Experimentally, Ga2S3 (Cc) has a volume of 21.34 Å³/atom (294 K, diffraction). DFT-r2SCAN gives Ga2S3 in I-42d a volume of 21.5 Å³ per atom. r2SCAN+rVV10 predicts that La3Cu3Bi4 in I-43d has a bulk modulus of 71 GPa. r2SCAN+rVV10 predicts that Co2CuIn7 in I4/mmm has a shear modulus of 43 GPa and a Young's modulus of 110 GPa. r2SCAN+rVV10 predicts that CdZnMn2Te4 in P-42m has a volume of 31.0 Å³ per atom. DFT-r2SCAN predicts that LiCu2PS4 (110) in Pmn2_1 has a surface energy of 0.27 J/m². When SbSeBr (Pnma) is measured, the band gap is 1.92 eV (single crystal, photoconductivity spectrum). r2SCAN+D4 predicts that SbSeBr in Pnma has a theoretical band gap of 1.58 eV. DFT-r2SCAN gives the (001) surface of KSr7Ir4Ta4O24 in P-4 a surface energy of 1.37 J/m². DFT-r2SCAN gives a dilute Cu impurity in Rh3Ir5 in P4/mmm a heat of solution of Cu of 0.11 eV, a heat of solution of Cu at saturation of 0.11 eV, a change of volume by one atom of Cu of -2.1 Å³ and an excess of the heat at saturation over that from the element of 0.00 eV. r2SCAN+U gives Mn3Ge2O(PO4)6 in R-3 a largest atomic moment of 2.56 μB, a magnetisation of 0.00 T and a lead of parallel spins over the best other order of -7 meV per magnetic atom. HSE06+D3 gives RbW2O4F5 in C2/m a volume of 15.4 Å³ per atom. r2SCAN+rVV10 gives Ag_i in Zr4Se3S5 in R3m (remark: may include the filling of a band) a binding energy of one added Ag atom of 0.13 eV. r2SCAN+rVV10 predicts that PaOI3 in C2/m has a theoretical least direct gap of 1.15 eV. r2SCAN+rVV10 gives the (100) surface of PdRuSbTe3 in P21 a surface energy of 0.76 J/m². DFT-r2SCAN gives TiNi15Si4 (115) in P4/mmm (treated as non-magnetic) a work function of 5.05 eV. a learned potential, on a structure that the potential relaxed and DFT didn't gives NaMg2Pt3 in P6_3/mmc a volume by a learned potential, on a structure that it relaxed and DFT didn't of 17.22 Å³ per atom, a formation energy by a learned potential, on a structure that it relaxed and DFT didn't of -0.298 eV per atom and an energy above rivals by a learned potential, on a structure that it relaxed and DFT didn't of 308 meV per atom. r2SCAN+U+rVV10 predicts that TlVO3 (010) in Pbcm (another termination) has a surface energy of 0.52 J/m².